Computed values

1. Sc4Rh7Ge6 (Im-3m): DFT (r2SCAN) total magnetic moment per atom 0.00 μ_B/atom
2. Bi2InNbO7 (Imma): hybrid DFT (HSE06) atomic volume 13.7 Å3/atom
3. Ca2Zn2As3 (C2/m): DFT (r2SCAN) atomic volume 21.7 Å3/atom
4. HoMgGe (P-62m): DFT-LDA spin-fluctuation repulsion parameter μₛ 0.47
5. SrAg2SnSe4 (I222): HSE06+D3 total magnetic moment per atom 0.00 μ_B/atom
6. DyAl2Si2 (P-3m1): DFT (r2SCAN) atomic volume 19.9 Å3/atom [measured: volume 19.93 Å³/atom (diffraction)]
7. Ti63Ga (Fmm2): DFT (r2SCAN) total magnetic moment per atom 0.00 μ_B/atom
8. ordered LaIn0.125Al0.875O3 (Pm-3m): hybrid DFT (HSE06) calculated VBM–CBM gap 4.70 eV